DFT results

GGA-PBE predicts that the (110) facet of zinc-blende ZnS (F$\bar{4}$3m, #216) (7.7 Å thick) has an electron affinity χ of 3.67 eV. In the lab, it shows an electron affinity of 3.8 eV ((110) face, photoemission ionisation energy minus band gap).

GGA-PBEsol gives the (110) facet of HfCoSi (F$\bar{4}$3m, #216) (8.1 Å thick) a magnetic moment per atom of 0.00 Bohr magnetons per atom.

MACE-MPA-0+D3(BJ) (machine-learned potential) gives GeHfN$_2$O (Cm, #8) a formation energy per atom of -1.40 eV atom⁻¹.

r²SCAN+D3(BJ) gives a 2D sheet of Ga$_2$TeSe (P3m1, #156) (N = 2 layers) an electron affinity χ of 3.77 eV.

GGA-PBEsol predicts that W substituting for Zr (site 2 of 2) in HfZr2TiN4 (P2/m) (under +1.2% of biaxial strain in the (001) plane ({0001} on the underlying hexagonal axes), 25% W) has a lattice parameter along the a axis of 5.372 Å, a lattice constant b of 3.195 Å, a c-axis length of 5.515 Å, a doped-site bond distance d$_{avg}$, averaged over the 6 nearest neighbours of 2.259 Å and a relative variation of the volume per atom of -1.192 %.

DFT-LDA gives the (0001) facet of 4H-Ge (P6$_3$/mmc, #194) (H-passivated thin film, t = 6.7 Å) a calculated bandgap of 0.93 eV.

BLYP gives the (110) surface of RuRhAl2 (P4/mmm) (10.5 Å film) (remark: doubtful: it includes the strain energy of another functional's geometry) a specific surface energy of 1.48 J/m².

GGA-PBE predicts that the (11$\bar{2}$0) facet of Zn$_2$SSe (P3m1, #156) (5.9 Å thick) has a mean nearest-neighbour (NN) spacing of 2.333 Å, a film thickness (nucleus to nucleus) of 4.365 Å and a shortest interatomic distance of 2.268 Å.

PET-MAD-S 1.6 (machine-learned potential) gives SrLaBi (I4/mmm, #139) a formation energy per atom of -0.94 eV atom⁻¹.

GGA-PBE predicts that Na$_6$Mn$_2$C$_2$AsPO$_{14}$ (Pm, #6) has a directionally averaged hole effective mass (harmonic mean) of 3.005 m0 and a highest spin magnetic moment among all atomic sites of 4.851 Bohr magnetons.

r²SCAN predicts that chalcopyrite-type ZnGeP$_2$ has a calculated widest band gap in the vicinity of the Fermi level of 1.442 eV and a calculated E$_{gap}$ (HOMO-LUMO) of 1.442 eV. As measured, it has a band gap of 2.0 eV (single crystal, absorption edge and electroreflectance).

GGA-PBEsol gives a neutral In-on-Ga antisite in InGaN2 (P3m1) (36-atom cell) an avg. 1NN radial relaxation around the defect (+ outward, − inward) of 0.157 Å and a max. displacement of host atoms of 0.159 Å.

GGA-PBE gives the (11$\bar{2}$0) facet of In$_2$PSb (R3m, #160) (8.9 Å thick) a calculated bandgap of 0.85 eV.

rigid-ion Morse (force field) predicts that the (010) surface of GeSiO4 (P21/c) (8.6 Å film) has a specific surface energy of 1.89 J/m².

PW91 predicts that a 2D sheet of 1T-FeCl$_2$ (P$\bar{3}$m1, #164) (N = 4 layers) has a magnetic moment per atom of 1.33 Bohr magnetons per atom.

GGA-PBEsol gives C substituting for N (next to 3 In and 3 Sc) in Sc2InN3 (P-3m1) (1 in 12) a lattice parameter along the a axis of 3.231 Å, a c-axis length of 7.806 Å, a doped-site bond distance d$_{avg}$, averaged over the 6 nearest neighbours of 2.275 Å and a relative variation of the volume per atom of 0.909 %.

PET-OMAD-S (machine-learned potential) gives YSc2InN4 (I4/mmm) a compression modulus of 183 GPa.

GGA-PBEsol predicts that the (100) surface of Pd2GeSi (Pmn21) (6.9 Å film) has a specific surface energy of 1.43 J/m².

MACE-MPA-0 (machine-learned potential) gives a neutral Te-on-Sn antisite (6-fold site) in Sn2Ge3Se3Te2 (Cm) (30-atom cell, from the pure elements) a defect formation enthalpy ΔH$_f$ of 1.21 eV.

r²SCAN+D3(BJ) gives NbMoSe$_3$Te (P3m1, #156) a density of electronic states g(E) within roughly 0.4 eV on either side of the Fermi level of 0.427 states/eV per atom.

GGA-PBEsol gives the (100) surface of Au3In (I4/mmm) (4.1 Å film) (remark: doubtful) a density of electronic states g(E) within roughly 0.2 eV on either side of the Fermi level of 0.290 states/eV per atom.

SCAN predicts that a neutral N vacancy in delta′-NbN (P63/mmc) (36-atom cell) has a density of electronic states g(E) within roughly 0.4 eV on either side of the Fermi level of 0.256 states/eV per atom.

GGA-PBEsol predicts that a $\mathrm{Li_{i}}^{×}$ center in Mg$_4$ZnO$_5$ (R$\bar{3}$m, #166) (40-atom host supercell) has a calculated widest band gap in the vicinity of the Fermi level of 3.193 eV and a calculated E$_{gap}$ (HOMO-LUMO) of 0.000 eV.

GGA-PBEsol predicts that a 2D sheet of PtSeTe (P3m1, #156) (N = 5 layers) (remark: doubtful) has an electron work function of 5.23 eV.

HSE06@PBE predicts that a $\mathrm{Li_{i}}^{×}$ center in SeS$_2$ (C2, #5) (24-atom host supercell) has a calculated E$_{gap}$ (HOMO-LUMO) of 0.798 eV, a total spin moment per cell of 1 Bohr magnetons and a highest spin magnetic moment among all atomic sites of 0.195 Bohr magnetons.

PET-OMat-S (machine-learned potential) predicts that Sn$_4$S$_6$TeSe (Pm, #6) (remark: doubtful: it includes the strain energy of another functional's geometry) has a mixing energy relative to Sn$_2$S$_3$Se and Sn$_2$S$_3$Te in the Pm structure of 0.108 meV per atom.

GGA-PBE gives a $\mathrm{H_{i}}^{×}$ center in normal spinel MgIn$_2$O$_4$ (28-atom host supercell) a calculated widest band gap in the vicinity of the Fermi level of 1.623 eV and a calculated E$_{gap}$ (HOMO-LUMO) of 0.000 eV.

HSE gives a 2D sheet of CrSe$_2$ a highest spin magnetic moment among all atomic sites of 2.879 Bohr magnetons.

GGA-PBE gives a $\mathrm{V_{P}}^{×}$ center (next to 2 Al and 2 Ga) in Ga$_4$Al$_2$P$_3$Sb$_3$ (P$\bar{4}$m2, #115) (vs. pure elements, 24 atoms/cell) a defect formation enthalpy ΔH$_f$ of 2.71 eV.

GGA-PBE gives F substituting for O (site 2 of 6) in La3YO6 (P3m1) (5.56% F) (remark: doubtful) a c-axis length of 12.27 Å.

GGA-PBE gives the (110) facet of full-Heusler Co$_2$MnGa (6.1 Å thick) a DOS spin polarization near E$_F$ of -6.62 % and a highest spin magnetic moment among all atomic sites of 3.174 Bohr magnetons.

MACE-MPA-0 (machine-learned potential) predicts that CdSnSiGeO$_7$ (P1, #1) has a compression modulus of 134 GPa.